Experimentally, unstrained GeO2 (P42/mnm) has a static permittivity of 14.5 (single crystal, in the basal plane, infrared reflectance).
Task: estimate the PBE+D3(BJ)-ATM result for rutile GeO2 [No. 136] (ε_biax = -1% in the (001) plane).
Answer: ε(0) 14